Calculations on SiO$_{2}$ (#46) (-1% biaxial strain parallel to (001)) with DFT (PBEsol) yield an E$_{strain}$ of 1.529 meV/atom and an average in-plane normal stress (+ tensile, − compressive) of -1.024 GPa.
With hybrid DFT (HSE06), we obtain for ordered LuTa$_{0.5}$Nb$_{0.5}$O$_{4}$ (#3) a calculated minimum vertical band gap of 5.238 eV.
With MACE-MPA-0 (machine-learned potential), we obtain for Ga2AlN3 (P63mc) (-1% biaxial strain in the (10-10) plane) a cell volume per atom of 11 A^3/atom.
Calculations on ordered Hf$_{0.5}$Zr$_{0.5}$MoC$_{2}$ (#12) (-2.4% biaxial strain parallel to (001)) with DFT (PBEsol) yield a mean density of states in a window of roughly ±0.2 eV centred on E$_{F}$ of 0.294 states/eV per atom, an E$_{strain}$ of 25.64 meV/atom and an average in-plane normal stress (+ tensile, − compressive) of -16.07 GPa.
Calculations on Li$_{2}$AsBiO$_{6}$ (#146) with DFT (PBEsol) yield a crystallographic density D$_{x}$ of 5.945 g/cm³, an average nearest-neighbor distance ⟨d$_{NN}$⟩ of 1.926 Å, an a-axis length of 5.188 Å, a c of 14.15 Å and an As-site bond length averaged over the 6 nearest neighbours of 1.869 Å.
Calculations on AlGa$_{2}$P$_{3}$ (#156) with DFT (PBEsol) (remark: without LO-TO splitting) yield a highest-frequency Γ mode without LO–TO splitting of 439 cm-1.
Calculations on ScGaO$_{3}$ (#161) (lattice parameters set to GaAlO$_{3}$ values) with DFT (PBEsol) yield an average electron effective mass of 2.05 mₑ.
Calculations on Sn$_{2}$Ni$_{2}$Cu$_{3}$Ag (#38) (+1.5% biaxial strain parallel to (010)) with DFT (PBE) yield a cell volume per atom of 15 A^3/atom.
Calculations on AlLuSc$_{2}$O$_{6}$ (#187) ([0001] axis strained uniaxially by +3%) with PET-OMat-S (machine-learned potential) yield a cell volume per atom of 12 A^3/atom.
Calculations on HfGeO$_{4}$ (#11) with DFT (PBE) yield a Ge-site bond length averaged over the 4 nearest neighbours of 1.849 Å.
With DFT (PBEsol), we obtain for a free-standing 2D crystal of SnPbCl$_{4}$ (ε$_{xx}$ = +4%, other strain components zero, x ∥ shortest lattice vector) an IP of 6.6 eV.
In the lab, AlP (F-43m) shows a Vickers hardness of 9.4 GPa (zincblende) and a Debye temperature of 687 K (300 K). With PW91, we obtain for zincblende AlP (#216) a Voigt-Reuss-Hill Poisson ratio ν$_{VRH}$ of 0.261, an empirical-model Hv of 7.144 GPa, a polycrystalline longitudinal elastic wave velocity v$_{l}$ of 7.966 km s⁻¹, a transverse wave speed c$_{T}$ in a polycrystalline solid of 4.530 km s⁻¹ and a Debye temperature Θ$_{D}$ from the average sound velocity of 544.5 K.
With SevenNet-l3i5 (machine-learned potential), we obtain for Hf3Mo3Sn2 (R32) (-2.4% biaxial strain in the (11-20) plane) a cell volume per atom of 19 A^3/atom.
As measured, Sn (I4/mmm) has a volume of 29.51 Å³/atom (diffraction). With GFN1-xTB (tight binding), we obtain for bct Sn (#139) (I4/mmm symmetry prior to optimization) a cell volume per atom of 20 A^3/atom.
With DFT (r2SCAN), we obtain for In$_{2}$Sc$_{5}$N$_{7}$ (#12) (-1.5% biaxial strain parallel to (001)) a cell volume per atom of 12 A^3/atom.
Measurements on unstrained TaKO3 (Pm-3m) find a volume of 12.69 Å³/atom (298 K, diffraction). Calculations on cubic perovskite TaKO$_{3}$ (-1% biaxial strain parallel to (001)) with PET-OMat-S (machine-learned potential) yield a cell volume per atom of 13 A^3/atom.